* W4Sb2Se11 (space group P3, #143): optB86b-vdW volume 25.3 Å³/atom
* potassium oxide (space group C2/m, #12): r²SCAN volume 24.7 Å³/atom [measured: K2O (Fm-3m): volume = 22.22 Å³/atom (diffraction)]
* Ru2SO6 (space group P1, #1): r²SCAN+rVV10 volume 12.2 Å³/atom
* Cu4Bi2O (space group C2/m, #12): r²SCAN+rVV10 volume 16.9 Å³/atom
* Ta4PtC3 (space group P63/mmc): PBEsol volume 12.5 Å³/atom
* Y3Rh2Ge (space group Immm, #71): r²SCAN volume 21.5 Å³/atom
* calcium selenate (space group P3_121, #152): r²SCAN volume 13.7 Å³/atom
* Ag4ZnS3 (space group P2_1, #4): r²SCAN+rVV10 volume 18.7 Å³/atom
* SrY2ZnO5 (space group P2_1/c, #14): r²SCAN volume 13.4 Å³/atom
* CaNiSnN2 (space group R3m, #160), no spin: r²SCAN volume 14.0 Å³/atom
* Cu2NbO3 (space group Pca2_1, #29): r²SCAN volume 11.6 Å³/atom
* TiTaFe4SnGe (space group P4/mmm, #123): r²SCAN volume 13.6 Å³/atom
* FeCo2Cu (space group P4/nmm, #129): r²SCAN volume 11.3 Å³/atom
* PaNi2Al3 (space group P6/mmm, #191): r²SCAN volume 15.5 Å³/atom
* In2CrO3 (space group P-1, #2): r²SCAN+U volume 14.5 Å³/atom
* BaSb2Te4 (space group I-42d, #122): HSEsol volume 35.6 Å³/atom
* ZrNb2O7 (space group P2_1/c, #14): r²SCAN+rVV10 volume 12.2 Å³/atom
* Y4AgGa3 (space group Imm2): r²SCAN volume 24.2 Å³/atom
* Sc4InN5 (space group P3m1, #156): r²SCAN volume 12.1 Å³/atom
* Bi2Fe2O5(OH)2 (space group Cc, #9): r²SCANh volume 12.2 Å³/atom
* La3Co2C3 (space group P2_1/c, #14): r²SCAN volume 18.4 Å³/atom
* NiScAlS4 (space group Cm, #8): r²SCAN+rVV10 volume 17.6 Å³/atom
* Ga2GeTe4 (space group P1): r²SCAN+rVV10 volume 31.1 Å³/atom
* Co2ZnAl (space group Fm-3m): PBEsol volume 11.3 Å³/atom